{"formula": "β-germanium(IV) nitride", "sg": "P6_3/m", "measured": "Ge3N4 (phase not stated): formation enthalpy = -65.3 kJ/mol (298 K)", "xc": "PBEsol", "remark": "doubtful", "formation enthalpy [eV/atom]": -0.2}
{"formula": "tetragonal GeMoSi3W", "sg": "P4mm", "xc": "PW91", "remark": "doubtful: it includes the strain energy of another functional's geometry", "formation enthalpy [eV/atom]": -0.2}
{"formula": "monoclinic N5Nb2Ta2Ti", "sg": "C2/m", "xc": "PBEsol", "formation enthalpy [eV/atom]": -1.3}
{"formula": "monoclinic Cu6Ni", "sg": "C2/m", "xc": "LDA", "remark": "doubtful: it includes the strain energy of another functional's geometry", "formation enthalpy [eV/atom]": 0.0}
{"formula": "orthorhombic Al2Co3Ta", "sg": "Pmma", "xc": "MACE-MPA-0 (machine-learned potential)", "formation enthalpy [eV/atom]": -0.5}
{"formula": "tetragonal CoFe5Rh4", "sg": "P4/m", "xc": "PBE", "formation enthalpy [eV/atom]": 0.0}
{"formula": "antiferrodistortive strontium titanium oxide", "measured": "SrTiO3 (Pm-3m): formation enthalpy = -1671 kJ/mol, or -3.463 eV/atom (298 K, Kubaschewski's thermochemical tables)", "xc": "PBEsol", "formation enthalpy [eV/atom]": -3.3}
{"formula": "rhombohedral CaGeSi", "sg": "R3m", "xc": "r²SCAN+D3(BJ)", "remark": "doubtful: it includes the strain energy of another functional's geometry", "formation enthalpy [eV/atom]": -0.5}